First-principles data

We ran LDA on orthorhombic Co2Rh2RuAg (#25) (1 + 1 superlattice) and found that its magnetic moment is 0.64 μB per atom.
We ran BEEF-vdW on rhombohedral GaAlZnCoSc4 (#160) (1 + 1 superlattice) and found that its magnetic moment is 0.07 μB per atom.
When tetragonal VZn2S4 (#82) is calculated with PBEsol, the magnetic moment is 0.14 μB per atom.
When monoclinic Co2Pt4WMo (#12) (2 + 2 superlattice) is calculated with PBEsol, the magnetic moment is 0.14 μB per atom.
We ran PBEsol on orthorhombic Fe3Mo (#63) and found that its magnetic moment is 1.31 μB per atom.
We ran optB86b-vdW on tetragonal GaAlCo2Ir2FeHf (#115) (1 + 1 superlattice) and found that its magnetic moment is 0.71 μB per atom.
When tetragonal Cu2PdPtCo2 (#115) is calculated with r2SCAN, the magnetic moment is 0.78 μB per atom.
We ran LDA on tetragonal Au3Mo (#139) and found that its magnetic moment is 0.17 μB per atom.
When Mg4CoCu3 (P4/mmm) is calculated with LDA, the magnetic moment is 0.09 μB per atom.
We ran r2SCAN on Gd2VAsO8 (I-4m2) (1 + 1 superlattice) and found that its magnetic moment is 1.17 μB per atom.
When tetragonal MnRb2Cl4 (#139) is calculated with MGGAC (remark: not the ground state), the magnetic moment is 0.71 μB per atom.
We ran WC on tetragonal Ni4Co2MoMn (#123) (1 + 1 superlattice) and found that its magnetic moment is 0.60 μB per atom.
When trigonal RuCoFeGe (#156) (3 + 3 superlattice) is calculated with PBEsol, the magnetic moment is 1.18 μB per atom. In the lab, RuCoFeGe (F-43m) shows a saturation moment per atom of 1.25 μB (5 K, isothermal magnetisation).
When monoclinic RuMnAs4 (#10) is calculated with HSE06, the magnetic moment is 0.40 μB per atom.
When rhombohedral Ga2ZnCoSc4 (#166) is calculated with r2SCAN, the magnetic moment is 0.07 μB per atom.
When tetragonal In2Cu2Au2NiCo (#115) (1 + 1 superlattice) is calculated with r2SCAN (remark: not the ground state), the magnetic moment is 0.22 μB per atom.
When tetragonal MnMgSe2 (#129) (4 + 4 superlattice) is calculated with HSE06 (remark: not the ground state), the magnetic moment is 1.25 μB per atom.
We ran PBEsol on tetragonal In2Pd2Co2TiHf (#99) (1 + 1 superlattice) and found that its magnetic moment is 0.14 μB per atom.
When cubic FeKO3 (#221) is calculated with BLYP, the magnetic moment is 0.80 μB per atom.
We ran BEEF-vdW on a two-dimensional crystal of Ga2Mn2Se5 (two layers, parallel, Se over Ga) and found that its magnetic moment is 1.08 μB per atom.
When orthorhombic MnRb2Br2Cl2 (#35) (2 + 2 superlattice) is calculated with r2SCAN (remark: not the ground state), the magnetic moment is 0.71 μB per atom.
We ran LDA (VWN) on tetragonal Ga2CoIr2FeMn2 (#115) and found that its magnetic moment is 0.89 μB per atom.
We ran LDA (VWN) on hexagonal IrFeRh6 (#187) (1 + 1 superlattice) and found that its magnetic moment is 0.48 μB per atom.
When tetragonal AgCo2 (#139) is calculated with OFR2, the magnetic moment is 1.10 μB per atom.